Crystal & Space group & experiment & Functional & Theoretical band gap [eV] \\
\hline
Sr₃MgSi₂O₈ (tristrontium magnesium disilicate) & C2/c, monoclinic & Sr3MgSi2O8 (monoclinic P21/a, P21/c): band gap 5.96 eV (powder, diffuse reflectance spectroscopy) & HSE06 & 6.58 \\
TcRb₂Br₄Cl₂ & I4/mmm, tetragonal & - & HSE06 & 2.69 \\
NiK₂P₂ & Cmcm, orthorhombic & - & HSE06 & 1.84 \\
ZrCa₆O₈ & Fm3̄m, cubic & - & HSE06 & 5.78 \\
Al₁₈Co₈FeMn₉ & C2/m, monoclinic & - & r²SCAN & 0.00 \\
SnY₂Se & I4₁/amd, tetragonal & - & r2SCAN+rVV10 & 0.00 \\
CaPb23O24 & Amm2 & - & HSE06+D3 & 1.86 \\
rhombohedral Bi2Te3 & R-3m & band gap 0.13 eV (rhombohedral tetradymite, earlier experiments) & HSE06 & 1.04 \\
NaBiO2 & C2/c & - & DD-r2SCANH with spin-orbit coupling & 2.70 \\
HfSnO4 & I41/a & - & HSE06 & 4.93 \\
PdCd₇Cu₁₆O₃₂ & I4̄, tetragonal & - & r2SCANh & 0.54 \\
Zr₁₅AgO₃₂ & P1, triclinic & - & HSE06 & 1.70 \\